Compound, Space group, System, measured, Method, Result
sidorenkite (Na3MnCPO7), -, -0.8% uniaxial strain along [010], "unstrained Na3MnCPO7 (P21/m): volume 12.01 Å³/atom (300 K, diffraction)", DFT (PBEsol), V/N 11.9 Å³ per atom
Sb4S3SeTe2, -, "sheet, +1% uniaxial strain along a shortest lattice vector", -, PET-OMat-S (machine-learned potential), strain-induced change in total energy 0.517 meV/atom; 2D uniaxial stress σ (positive in tension) 0.537 N/m
cubic thorium oxide, -, -, band gap 5.75 eV, HSE03, theoretical electronic band gap 5.88 eV
Hf4 O7 S1, "P1, triclinic", -2% uniaxial strain along [010], -, DFT-LDA, lattice constant a 5.128 angstrom; lattice parameter b 5.044 angstrom; unit-cell edge length c 5.362 angstrom; ρ 10.40 g/cm^3; nearest-neighbor distance averaged over all atoms 2.080 angstrom; smallest first-neighbour distance of hafnium 1.977 angstrom
Al1 Cu1, "P-6m2, hexagonal", -1% uniaxial strain along [1-100], -, DFT-LDA, density of states within about 0.2 eV of the Fermi energy 0.225 states/eV per atom; mean magnitude of the group velocity on the Fermi surface 8.107 10⁵ m/s; strain-induced change in total energy 0.680 meV/atom
F6 Li1 Mn1 Pd1, "P42nm, tetragonal", -, -, r2SCAN meta-GGA, net magnetization 0.44 μB per atom
Si1 Yb1, "Cmcm, orthorhombic", +2% biaxial strain in the (100) plane, -, PET-OMat-S (machine-learned potential), V/N 21.1 Å³ per atom
Fe6 Ge6 Nb1, "P6/mmm, hexagonal", spins alternating (0001) planes, "Fe6 Ge6 Nb1 (P6/mmm): ordered moment 2.05 μB (for Fe, 2 K, powder neutron diffraction)", revPBE, density of states within about 0.4 eV of the Fermi energy 0.688 states/eV per atom; maximum site-projected spin moment 2.147 μB; energy relative to the ferromagnetically initialized state -43.40 meV per Fe atom